Computed values

At the LDA level, the Ti-Mo-Cu compound TiMoCu2 (space group No. 99) shows a ΔHf of 0.10 eV atom⁻¹.
According to revTPSS, B2 AuZn has a ΔHf of -0.23 eV atom⁻¹. Measurements on it find a formation enthalpy of -46.1 kJ/mol (298 K).
At the PBE level, indium scandium nitride (InScN2) (space group No. 156) (remark: doubtful: it includes the strain energy of another functional's geometry) shows a ΔHf of -0.76 eV atom⁻¹.
At the PBEsol level, rutile SnO2 (starting from orthorhombic Pnnm) shows a ΔHf of -1.78 eV atom⁻¹. In experiments on SnO2 (P42/mnm), the formation enthalpy is -138.8 kcal/mol (rutile).
According to PBEsol, ZrTa2C3 (space group P-3m1) has a ΔHf of -0.79 eV atom⁻¹.
According to PET-OMAD-S (machine-learned potential), Mg3In2 (space group R-3m) has a ΔHf of -0.04 eV atom⁻¹.
According to r²SCAN, the Mo-Cu-Al compound MoCu2Al (space group No. 216) (remark: doubtful) has a ΔHf of 0.15 eV atom⁻¹.
According to PET-MAD-S 1.6 (machine-learned potential), the Pt-Cu-Al compound PtCuAl2 (space group No. 156) has a ΔHf of -0.28 eV atom⁻¹.
According to LDA, Heusler ScNi2Sn (space group No. 225) has a ΔHf of -0.64 eV atom⁻¹.
According to r²SCAN, SiSn (space group No. 44) has a ΔHf of 0.21 eV atom⁻¹.
According to MACE-MPA-0 (machine-learned potential), lithium gallium oxide (LiGaO2) (space group No. 141) has a ΔHf of -2.08 eV atom⁻¹.
At the PBEsol level, magnesium cadmium sulfide (MgCd2S3) (space group No. 156) shows a ΔHf of -0.88 eV atom⁻¹.
At the WC level, cubic perovskite RbMgF3 (space group No. 221) shows a ΔHf of -3.26 eV atom⁻¹.
At the PET-OMat-S (machine-learned potential) level, PtRuAgAl (space group F-43m) shows a ΔHf of -0.16 eV atom⁻¹.
According to r²SCAN, the Sc-Cu-Au compound Sc4CuAu3 (space group No. 229) has a ΔHf of -0.73 eV atom⁻¹.
According to MACE-MPA-0 (machine-learned potential), the Al-Ag compound Al3Ag (space group No. 123) has a ΔHf of -0.02 eV atom⁻¹.
According to LDA, the Ru-Ni-Al compound RuNiAl2 (space group No. 123) (remark: doubtful: it includes the strain energy of another functional's geometry) has a ΔHf of -0.69 eV atom⁻¹.
At the PBEsol level, ZrSiC2 (space group No. 156) shows a ΔHf of -0.01 eV atom⁻¹.
At the PBEsol level, the Ni-Al compound NiAl (space group No. 187) shows a ΔHf of -0.47 eV atom⁻¹. As measured, NiAl (Pm-3m) has a formation enthalpy of -118 kJ/mol, or -0.611 eV/atom.
At the r²SCAN level, RbLaS2 (space group R-3m) (remark: doubtful: it includes the strain energy of another functional's geometry) shows a ΔHf of -2.20 eV atom⁻¹.
At the PBE level, Hg3STe2 (space group I-4m2) shows a ΔHf of -0.23 eV atom⁻¹.
According to PET-OMAD-S (machine-learned potential), copper silver bromide (Cu3AgBr4) (space group No. 221) has a ΔHf of -0.17 eV atom⁻¹.
According to LDA, potassium copper selenide (KCu2Se2) (space group No. 139) has a ΔHf of -0.55 eV atom⁻¹.
According to r²SCAN, the La-Zn compound LaZn5 (space group No. 191) has a ΔHf of -0.34 eV atom⁻¹. Experimentally, it has a formation enthalpy of -188.4 kJ/mol (powder, 298 K, solution calorimetry in liquid tin).
According to PBEsol, Y4PS3 (space group No. 221) has a ΔHf of -2.07 eV atom⁻¹.
According to PBEsol, the Ca-Al-Ga compound CaAl2Ga2 (space group No. 164) has a ΔHf of -0.18 eV atom⁻¹.
At the PBE level, the Y-Ga compound YGa2 (space group No. 191) (remark: doubtful: it includes the strain energy of another functional's geometry) shows a ΔHf of -0.66 eV atom⁻¹. In the lab, it shows a formation enthalpy of -204.3 kJ/mol (powder, high-temperature direct synthesis calorimetry).
At the r²SCAN level, InAl3P2As2 (space group P-4m2) shows a ΔHf of -0.60 eV atom⁻¹.
According to LDA, half-Heusler TiPtSn (space group No. 216) (remark: doubtful: it includes the strain energy of another functional's geometry) has a ΔHf of -0.87 eV atom⁻¹.
According to PBEsol, the Ba-Au compound BaAu5 (space group No. 191) has a ΔHf of -0.44 eV atom⁻¹.
At the optB86b-vdW level, rock-salt ZnTe (space group No. 225) shows a ΔHf of -0.18 eV atom⁻¹. Experimentally, ZnTe (F-43m) has a formation enthalpy of -117.6 kJ/mol.
According to LDA, potassium beryllium antimonide (K4BeSb2) (space group No. 166) (remark: doubtful: it includes the strain energy of another functional's geometry) has a ΔHf of -0.36 eV atom⁻¹.